First-principles data

compound; space group; system; theory; remark; result; lab value
Na3LiPb; R3m; -; r2SCAN+rVV10; -; "density ρ 3.59 g/cm3; E_coh per atom 1.82 eV per atom; density of states at the Fermi level 0.226 per eV per atom"; -
rhombohedral Li15Cu8As6; R-3m, #166; wavelength: 633, thickness: 10; r2SCAN; -; color coordinate difference a* − b* -5; -
monoclinic Na2Be3Al2F14; P21, #4; -; r2SCAN+rVV10; -; "B 27 GPa; G 31 GPa; elastic modulus 68 GPa"; -
Cd(NO3)Cl; Pc; -; DD-r2SCANH with spin-orbit coupling; -; DD-r²SCANH direct–fundamental gap difference Eg,dir − Eg 0.05 eV; -
Cs2NiAs2; Cmcm; -; r2SCAN+rVV10; -; average volume per atom 31 Å^3/atom; -
hexagonal Li3Ga; P63/mmc, #194; -; r2SCAN, from the optical spectrum; -; Drude plasma frequency 5.78 eV; -
cubic LiZrPdTl; F-43m, #216; -; HSE06; -; computed electronic band gap 0.8 eV; -
orthorhombic MgGeN2; Pna21, #33; -; r2SCAN; -; "density ρ 4.42 g/cm3; formation energy with respect to competing phases -255 meV per atom; E_coh per atom 4.53 eV per atom"; density 4.41 g/cm³ (X-ray density, X-ray powder diffraction)
cubic NaLaRuH6; F-43m, #216; -; r2SCAN; -; ΔEf -0.6 eV per atom; -
trigonal Li3YBi2Se2S4; P-3m1, #164; -; G0W0@r2SCAN (with r2SCAN's spin-orbit coupling added); -; "computed min. direct gap (G0W0, incl. SOC) 1.58 eV; computed energy difference between the lowest direct and fundamental quasiparticle gaps (G₀W₀ including spin–orbit coupling) 0.05 eV"; -
orthorhombic PbAl2O4; Ama2, #40; -; r2SCAN; -; "maximum eigenvalue of the hole effective-mass tensor 11.96 mₑ; splitting between the top two valence bands at the VBM 0.20 eV; minimum energy separation to the next conduction band for states near the CBM 1.06 eV; minimum splitting between the top two valence bands near the VBM 0.07 eV"; -
Os2Pd2Be3; I4/mmm; -; linear response in PBEsol; -; electron-phonon coupling constant λ 0.32; -
cubic Rb2SeCl6; Fm-3m, #225; -; DD-RSH-CAM with spin-orbit coupling; -; computed electronic band gap 4.2 eV; -
rhombohedral SrBi2Te4; R-3m, #166; -; LDA; -; net spin moment 0.0 μB/atom; -
rhombohedral LaNiH6; R-3m, #166; -; r2SCAN; -; ΔEf -0.3 eV per atom; -
rhombohedral CsAu3; R-3m, #166; -; r2SCAN, for the best-conducting or the mean polarisation; -; photon energy at which the imaginary part of the interband dielectric function reaches 1 (highest-conductivity polarization or polarization average) 1.55 eV; -
chalcopyrite CuBSe2; -; temperature: 300; PBEsol; -; "κL in the highest-conductivity direction (BTE, PBEsol, 300 K) 8.54 W/(m·K); lowest directional κL at 300 K from the PBEsol phonon Boltzmann transport equation 8.24 W/(m·K); lattice thermal conductivity anisotropy κ_max/κ_min at 300 K (PBEsol, BTE) 1.04; average κL at 300 K without isotope scattering (PBEsol, phonon BTE) 8.70 W/(m·K); mean frequency-normalised phonon broadening at 300 K from Boltzmann transport with the PBEsol functional 1.1 %; phonon mean free path at 50% cumulative lattice thermal conductivity at 300 K (BTE, PBEsol) 99.9 nm"; -
elpasolite-type K2NaGaF6; -; -; r2SCAN; without LO-TO splitting; ω_max(Γ) 559 cm^-1; -
ScRh3H2; R3m; -; r2SCAN; -; "density ρ 8.98 g/cm3; E_coh per atom 4.66 eV per atom; density of states at the Fermi level 0.505 per eV per atom"; -
rhombohedral TiNb2MoN4; R3m, #160; -; r2SCAN; -; "density ρ 7.81 g/cm3; E_coh per atom 6.49 eV per atom; density of states at the Fermi level 0.48 per eV per atom"; -
tetragonal Hf2SiAsTe2; P-4m2, #115; -; r2SCAN; -; "unscreened plasma frequency ωp from the r²SCAN functional 3.89 eV; line resistivity at 8 nm linewidth and 300 K (square cross-section, r2SCAN) 25.2 μΩ-cm; ρph(77 K) from Ziman's formula with r2SCAN 2.24 μΩ-cm; phonon-limited (1/ρ)(dρ/dT) at T = 300 K from r2SCAN 0.38 % per K; Drude mean free time of electrons at 300 K from the r2SCAN functional 19.6 fs; maximum-to-minimum directional resistivity ratio from the r²SCAN functional 36.39"; -
rhombohedral KBaTeBr; R3m, #160; -; the Bethe-Salpeter equation (on r2SCAN's bands); -; "BSE binding energy of the lowest singlet exciton 0.477 eV; energy offset ΔE of the lowest optically bright exciton from the lowest singlet state 2 meV; total oscillator strength of the first bright excitonic transition 0.11 per nm³; oscillator strength of the first bright exciton along its strongest polarization direction 0.2 per nm³; singlet–triplet energy gap ΔEST 38.6 meV"; -
cubic CuZr2Te4; Fd-3m, #227; -; r2SCAN, from the Fermi surface; -; average plasma frequency ωp 2.70 eV; -
trigonal Bi2MgI2; P-3m1, #164; -; r2SCAN+rVV10; -; average volume per atom 36 Å^3/atom; -
cubic SrIrP; P213, #198; -; PBEsol with the coupling to phonons; -; electronic heat capacity coefficient γel 1.95 mJ/(mol K²); -
CaBN; Pnma; -; r2SCAN; -; average volume per atom 14 Å^3/atom; -
AgCrS2; R3m; -; r2SCAN; -; CBM effective mass 0.71 mₑ; -
orthorhombic Sc4CS2; Cmmm, #65; -; r2SCAN; -; "density ρ 3.29 g/cm3; formation energy with respect to competing phases 39 meV per atom; density of states at the Fermi level 0.46 per eV per atom"; -
Ba2ScSbO6; Fm-3m; start: r²SCAN; G0W0@r2SCAN; -; "minimum direct G0W0 band gap (r2SCAN starting point) 6.19 eV; smallest vertical gap minus band gap by single-shot GW on r2SCAN orbitals 0.02 eV"; band gap 4.2 eV (powder, diffuse reflectance)
tetragonal Mg2Pt; P4/mmm, #123; -; r2SCAN; -; ΔEf -0.7 eV per atom; Mg2Pt (I4/mcm): formation enthalpy -195.6 kJ/mol, or -0.6758 eV/atom (powder, 298 K, solution calorimetry in tin)
SrCoSi3; I4mm; compare: mixture; LDA; -; "LDA equilibrium volume 16.02 Å^3/atom; LDA formation energy -0.547 eV per atom"; -
rhombohedral CuNbCl6; R-3, #148; -; r2SCAN; -; static dielectric constant ε0 27; -